First-principles data

tetragonal antimonyl iodide [P4/nmm] / vdW-DF3-opt2 / calculated band gap 1.19 eV
1T-HfS2 [P-3m1] / HSE06 / calculated band gap 1.85 eV; vs expt.: band gap 1.96 eV (1T octahedral layered)
RaPb2F6 [I4/mmm] / HSE06 / calculated band gap 5.22 eV
rhombohedral rubidium germanium chloride [R3c] / HSE06 / calculated band gap 3.87 eV; vs expt.: RbGeCl3 (P21/m): optical gap 3.9 eV (powder, UV-visible absorption edge)
tetragonal ThRuBN [P4/nmm] / r²SCAN / calculated band gap 0.00 eV
YPO4 [I41/a] / DD-r2SCANH with spin-orbit coupling / calculated band gap 8.96 eV; vs expt.: YPO4 (I41/amd): band gap 8.1 eV
tetragonal germanium difluoride [P4_12_12] / HSE06 / calculated band gap 5.24 eV
orthorhombic RbHClF [Pmn2_1] / GW (G0W0 from r2SCAN) / calculated band gap 8.99 eV